formula & symmetry & system & method & remark & result & expt. \\
\hline
BrCu-IV & - & - & r2SCAN+rVV10 & - & volume 21.4 Å³/atom & BrCu (F-43m): volume 23.03 Å³/atom (diffraction) \\
Li$_2$Na$_2$OSe & R3m, rhombohedral & on the lattice of Na2Li2OTe & PBE & - & calculated band gap 1.45 eV & - \\
PbVSe3 & Pm-3m & - & r2SCAN+rVV10 & not the ground state; doubtful & largest spin moment on one atom 1.613 μB & - \\
Si2GeSn & P3m1 & at 1 GPa & r2SCAN & doubtful: the gap is so narrow that the bands may be crossed or inverted & calculated smallest direct gap 0.108 eV & - \\
Ge$_3$Pd$_2$PtTi$_3$ & Amm2, orthorhombic & - & PBE & - & volume 15.9 Å³/atom & - \\
Au$_3$Cu$_5$Sn$_8$ & Pm, monoclinic & - & PBE & doubtful: it includes the strain energy of another functional's geometry & formation energy -0.04 eV/atom & - \\
alpha-Mg3Bi2 & P-3m1 & - & PBEsol & - & elastic constant C44 13.82 GPa; Poisson's ratio (Hill average) 0.330; longitudinal speed of sound in a polycrystal 3.210 km/s; transverse speed of sound in a polycrystal 1.619 km/s; elastic Debye temperature 178.9 K & longitudinal speed of sound 3.12 km/s (polycrystal, resonant ultrasound spectroscopy), transverse speed of sound 1.522 km/s (polycrystal, resonant ultrasound spectroscopy), Debye temperature 175 K (single crystal, calorimetric, T^3 term of low-temperature heat capacity) \\
Ca$_3$Fe$_2$O$_6$ & I4/mmm, tetragonal & - & r2SCAN & - & largest spin moment on one atom 3.850 μB & - \\
N$_3$Nb$_2$Ti & I4/mmm, tetragonal & - & WC & doubtful: it includes the strain energy of another functional's geometry & formation energy -1.42 eV/atom & - \\
beta-PbO2 & P42/mnm & - & PBE & - & density 8.923 g/cm³; mean distance to the nearest neighbour 2.208 Å; lattice constant a 5.082 Å; lattice constant c 3.447 Å; mean distance from the Pb site to its 6 nearest neighbours 2.210 Å & density 9.375 g/cm³ (β, single crystal), a = 4.958, c = 3.388 Å (rutile) \\
ClILi$_2$ & R-3m, rhombohedral & - & RPBE & - & formation energy -1.43 eV/atom & - \\
HfO$_8$Si$_3$ & P3m1, trigonal & - & SevenNet-0 (machine-learned potential) & - & volume 20.1 Å³/atom & - \\
B2 TiRu & Pm-3m & at 4 GPa & PBE & - & volume 14.4 Å³/atom & TiRu (Pm-3m) at ambient pressure: volume 14.47 Å³/atom (diffraction) \\
RhAl & P3m1 & on the lattice of RhCo & r2SCAN & - & density of states within about 0.2 eV of the Fermi level 0.558 states/eV per atom; mean Fermi velocity 5.718 10⁵ m/s & - \\
Ge$_2$Th$_3$ & P4/mbm, tetragonal & -2.25% biaxial strain in the (001) plane & r2SCAN & - & density of states within about 0.2 eV of the Fermi level 0.836 states/eV per atom; energy relative to the unstrained cell 12.57 meV/atom; mean in-plane stress, positive in tension -3.351 GPa & - \\
Pb2SSe & R-3m & +1.5% biaxial strain in the (0001) plane & PBEsol & - & volume 27.4 Å³/atom & - \\
Ge$_2$MgN$_4$Pb & Cm, monoclinic & at 2 GPa & rev-vdW-DF2 & - & mean electron effective mass 0.56 m_e & - \\
CuMnSb & I-4m2, tetragonal & - & PBE & - & formation energy 0.09 eV/atom & - \\
SiSn & Pmma & -1.2% biaxial strain in the (100) plane & vdW-DF-C09 & - & energy relative to the unstrained cell 2.952 meV/atom; mean in-plane stress, positive in tension -1.542 GPa & - \\
marcasite-type RuSb$_2$ & - & +1% biaxial strain in the (001) plane & PBEsol & - & volume 21.3 Å³/atom & unstrained RuSb2 (Pnnm): volume 21.05 Å³/atom (diffraction) \\
CrN$_2$V$_2$W & P4mm, tetragonal & - & PBEsol & - & volume 10.2 Å³/atom & - \\
CdF$_4$Mg & Cmmm, orthorhombic & - & LDA & - & calculated smallest direct gap 4.302 eV & - \\
LiPSe$_2$ & Cc, monoclinic & +0.8% biaxial strain in the (100) plane & PBEsol & - & volume 20.6 Å³/atom & - \\
Au2PbSnO4 & P-3m1 & at 2.5 GPa & PBE & - & change in volume -3.230 % & - \\
MnPtAs & F-43m & spins ferromagnetic & LDA & - & calculated band gap 0.00 eV & - \\
Al$_2$CuTi$_3$ & P2/m, monoclinic & - & r2SCAN & - & density of states within about 0.4 eV of the Fermi level 0.883 states/eV per atom & - \\
Ga$_4$Se$_3$Te & P3m1, trigonal & -0.75% uniaxial strain along [1-100] & PBE+D3(BJ) & - & hole mass (harmonic mean over directions) 0.163 m_e; energy relative to the unstrained cell 0.406 meV/atom; uniaxial stress, positive in tension -0.593 GPa & - \\
InO$_3$Sc & R3c, rhombohedral & - & PBE & - & lattice constant a 5.458 Å; lattice constant c 14.61 Å; density 5.490 g/cm³; mean distance to the nearest neighbour 2.090 Å & - \\
GeN$_4$Si$_2$ & Pm, monoclinic & +2.4% biaxial strain in the (001) plane & GFN1-xTB (tight binding) & - & hole mass (harmonic mean over directions) 1.937 m_e; energy relative to the unstrained cell 11.30 meV/atom; mean in-plane stress, positive in tension 6.358 GPa & - \\
NiAs-type MoN & - & +1.5% biaxial strain in the (0001) plane, other dimensions held & PET-OMat-S (machine-learned potential) & - & energy relative to the unstrained cell 9.800 meV/atom; mean in-plane stress, positive in tension 10.02 GPa & - \\
S$_2$Se$_2$TaW & P3m1, trigonal & - & rev-vdW-DF2 & - & formation energy -0.86 eV/atom & - \\
Ge$_3$Pd$_4$Si & P2$_1$/m, monoclinic & at 3 GPa & r2SCAN & - & lattice constant a 5.706 Å; lattice constant b 3.489 Å; lattice constant c 12.44 Å; density 9.004 g/cm³; mean distance to the nearest neighbour 2.470 Å; shortest distance from Si to its first shell of neighbours 2.418 Å & - \\